Calculated properties

PET-MAD-S 1.6 (machine-learned potential) gives ordered Mg0.25Zn0.75S [I-42m] an E_form of -1.18 eV/atom.
PET-MAD-S 1.6 (machine-learned potential) gives TiVC2 [P-4m2] an E_form of -0.24 eV/atom.
DFT (PBE) gives ordered Zr0.5Ti1.5N [Amm2] an E_form of -1.27 eV/atom.
DFT (PBEsol) predicts that PtAgCu2 [I-4m2] has an E_form of 0.01 eV/atom.
AM05+SOC gives HfPtSi [F-43m] an E_form of -1.03 eV/atom.
PET-OMat-S (machine-learned potential) predicts that ordered Na0.25Li1.75Se [P-43m] has an E_form of -1.22 eV/atom.
DFT (PBE) predicts that Zn3STe2 [I-4m2] has an E_form of -0.53 eV/atom.
r2SCAN meta-GGA gives InI (indium(I) iodide) [Cmcm] an E_form of -0.66 eV/atom. When InI (Cmcm) is measured, the formation enthalpy is -116 kJ/mol (298 K).
DFT (PBEsol) predicts that TiTaWAl5 [P4/mmm] has an E_form of -0.22 eV/atom.
DFT (PBEsol) predicts that AlPN2 [P-4m2] has an E_form of -0.17 eV/atom.
PET-OMat-S (machine-learned potential) gives NiAgRu2 [P4/mmm] an E_form of 0.52 eV/atom.
DFT (PBEsol) gives ordered W0.5Mo0.5Si2 [Cmmm] an E_form of -0.53 eV/atom.
PET-OMat-S (machine-learned potential) gives TiRhCoAl [P4mm] an E_form of -0.74 eV/atom.
DFT (PBEsol) predicts that ScNi2 [Fd-3m] has an E_form of -0.53 eV/atom. Experimentally, it has a formation enthalpy of -129 kJ/mol (powder, direct synthesis calorimetry).
r2SCAN meta-GGA predicts that AgCuAl [F-43m] has an E_form of 0.13 eV/atom.
DFT-LDA predicts that PbSiGe2 [P-4m2] has an E_form of 0.20 eV/atom.
DFT (PBE) predicts that InAlNSb [P3m1] has an E_form of 0.03 eV/atom.
DFT (PBEsol) gives CdZnSeTe [P3m1] an E_form of -0.42 eV/atom.
r2SCAN meta-GGA predicts that K4CdSb2 [R-3m] has an E_form of -0.56 eV/atom.
MS2 gives ordered Na0.25Li0.75H [Pm-3m] an E_form of -0.40 eV/atom.
r2SCAN meta-GGA predicts that delta-Al3Ni2 [P-3m1] has an E_form of -0.64 eV/atom. When Al3Ni2 (P-3m1) is measured, the formation enthalpy is -282.4 kJ/mol (hexagonal, 298 K).
DFT (PBEsol) gives Ca4SO3 [Pm-3m] an E_form of -2.61 eV/atom.
DFT (PBE) gives HfRh3 [Pm-3m] an E_form of -0.73 eV/atom.
PET-OMat-S (machine-learned potential) predicts that YC6 [Pm-3m] has an E_form of 1.93 eV/atom.
r2SCAN meta-GGA predicts that CuAl [P4/mmm] has an E_form of -0.18 eV/atom. As measured, CuAl (C2/m) has a formation enthalpy of -9.8 kcal/mol, or -0.212 eV/atom (298 K).
DFT-LDA gives HfAu2Al [Fm-3m] an E_form of -0.59 eV/atom.
SCAN predicts that Sr3Al2Si2 [Immm] (remark: doubtful: it includes the strain energy of another functional's geometry) has an E_form of -0.47 eV/atom.
DFT (PBEsol) gives YScGaN3 [P3m1] an E_form of -1.30 eV/atom.
PET-OMat-S (machine-learned potential) predicts that NbZr2TiN4 [P4/mmm] has an E_form of -1.55 eV/atom.
DFT (PBE) predicts that L12 Zr3Al (remark: doubtful: it includes the strain energy of another functional's geometry) has an E_form of -0.30 eV/atom.
r2SCAN meta-GGA gives CdSe (cadmium selenide) [Fm-3m] an E_form of -0.65 eV/atom. Experiment gives CdSe (wurtzite, P63mc) a formation enthalpy of -34.6 kcal/mol (298 K).
LAK gives YAgSb2 [P4/nmm] (remark: doubtful: it includes the strain energy of another functional's geometry) an E_form of -0.53 eV/atom.